Simulation summary

[r2SCAN+rVV10] CuHg3AlO5 (space group P21): volume = 14.4 Å^3/atom
[r2SCAN] Cs2Pt (space group P-3m1): volume = 46.0 Å^3/atom
[r2SCAN] V2CN (space group P63/mmc): volume = 8.7 Å^3/atom
[r2SCAN+rVV10] Sb2TeSe2 (space group R3m): volume = 29.0 Å^3/atom; vs lab value: volume = 28.79 Å³/atom (diffraction)
[r2SCAN+rVV10] strontium lead selenide Sr3PbSe4 (space group Pm-3m): volume = 30.0 Å^3/atom
[r2SCAN] W3Sn2 intermetallic (space group P-3m1): volume = 23.1 Å^3/atom
[r2SCAN+U+rVV10] Cu2CoSbO5 (space group C2): volume = 11.4 Å^3/atom
[r2SCAN] Ti2Mn3Fe intermetallic (space group R-3m): volume = 13.2 Å^3/atom
[r2SCAN+rVV10] AgAuTe (space group I4122): volume = 24.3 Å^3/atom
[r2SCAN+rVV10] Nb4P3N (space group P63/mmc): volume = 14.7 Å^3/atom
[r2SCAN] SrInO4N (space group P21/c): volume = 14.5 Å^3/atom
[r2SCAN+rVV10] B34O9S28 (space group P1): volume = 13.7 Å^3/atom
[r2SCAN] Al2As3F15 (space group P31m): volume = 17.6 Å^3/atom
[r2SCAN] ordered Zr2.5Ti0.5N (space group Pmn21): volume = 17.3 Å^3/atom
[r2SCAN] sodium yttrium titanium selenide Na4YTi3Se8 (space group R-3m): volume = 22.6 Å^3/atom
[r2SCAN] cotunnite HfO2: volume = 9.9 Å^3/atom; vs lab value: HfO2 (P21/c): volume = 11.53 Å³/atom (diffraction)
[r2SCAN] Te2S3 (space group P3221): volume = 30.4 Å^3/atom
[r2SCAN+U] NaMnOF2 (space group Cmcm): volume = 12.0 Å^3/atom
[r2SCAN+U] Mg2MnAl2V3O2(PO4)4(OH)F (space group Pm): volume = 11.9 Å^3/atom
[r2SCAN] barium iron tungsten nitride Ba3FeWN5 (space group Pmma): volume = 20.1 Å^3/atom
[rev-vdW-DF2] Bi4PoTe4Se (space group Pm): volume = 34.2 Å^3/atom
[HSE06] KGaTe2 (space group I213): volume = 36.3 Å^3/atom
[r2SCAN+U] ZrTiVO6 (space group P21/c): volume = 10.5 Å^3/atom
[r2SCAN] Cr3AlFe5Ni3O15N (space group Cm): volume = 10.1 Å^3/atom
[r2SCAN] CaSO4 (space group I41/a): volume = 11.4 Å^3/atom; vs lab value: CaSO4 (Cmcm): volume = 12.76 Å³/atom (diffraction)
[r2SCAN+U] nickel molybdenum oxide Ni2MoO5 (space group P-1): volume = 11.3 Å^3/atom
[r2SCAN+rVV10] Al2Se3 (space group P21/m): volume = 26.2 Å^3/atom; vs lab value: Al2Se3 (Cc): volume = 24.63 Å³/atom (diffraction)
[r2SCAN] NiAs-type BiRh: volume = 21.0 Å^3/atom; vs lab value: volume = 20.55 Å³/atom (diffraction)
[r2SCAN+rVV10] tin iridium sulfide SnIrS4 (space group P-1): volume = 20.9 Å^3/atom
[r2SCAN] niobium platinum silicide NbPt3Si (space group Cmcm): volume = 15.7 Å^3/atom
[r2SCAN+U+rVV10] vanadium tungsten oxide VWO5 (space group P4/n): volume = 12.9 Å^3/atom
[r2SCAN+rVV10] Cu2P2O7 (space group P-1): volume = 11.2 Å^3/atom; vs lab value: Cu2P2O7 (C2/m): volume = 10.91 Å³/atom (diffraction)